formula & symmetry & case & functional & remark & result & measured \\
\hline
Er2O2Se & P-3m1 & (11-20) surface, 3.7 Å film & PBEsol & - & IP 4.76 eV & - \\
GaB$_{3}$N$_{4}$ & P$\bar{4}$3m, cubic & - & PBEsol & - & estimated Vickers hardness (empirical correlation) 35.95 GPa; polycrystalline longitudinal elastic wave velocity v$_{l}$ 11.73 km/s; polycrystalline transverse sound velocity 7.192 km/s; Θ$_{D}$ (elastic) 1228 K & - \\
ordered Hf$_{0.8}$Zr$_{0.2}$Se$_{2}$ & C2/m, monoclinic & - & MS2 & doubtful & CBM effective mass 0.47 m0 & - \\
Zn$_{5}$HgSe$_{6}$ & P1, triclinic & $\mathrm{Hg_{Zn}}^{0}$ (site 1 of 5), 24-atom supercell & r2SCAN & - & calculated width of the largest electronic gap close to E$_{F}$ 1.064 eV; calculated energy of the lowest unoccupied state relative to the highest occupied state 1.064 eV & - \\
Ga$_{2}$AlCu$_{2}$NiZrSc$_{2}$ & Amm2, orthorhombic & - & HSE06 & - & formation enthalpy -0.57 eV atom⁻¹ & - \\
Zn$_{3}$Cd$_{2}$Mg$_{3}$O$_{8}$ & Pm, monoclinic & $\mathrm{v_{Cd}}^{0}$ (site 2 of 2), 32-atom supercell & HSE06 & - & calculated energy of the lowest unoccupied state relative to the highest occupied state 1.254 eV; net spin magnetic moment per cell 2 μ_B; maximum spin magnetic moment on a single atom 0.740 μ_B & - \\
Cs$_{2}$GeBr$_{5}$I & I4mm, tetragonal & - & AM05 & - & CBM effective mass 0.37 m0 & - \\
rubidium hexabromotellurate(IV) (Rb$_{2}$TeBr$_{6}$) & I4/m, tetragonal & $\mathrm{I_{Br}}$ (1-fold site), substituted fraction x = 1/24 & LAK & - & calculated width of the largest electronic gap close to E$_{F}$ 2.212 eV; calculated energy of the lowest unoccupied state relative to the highest occupied state 2.212 eV & undoped Rb2TeBr6 (Fm-3m): optical gap 2.19 eV (optical) \\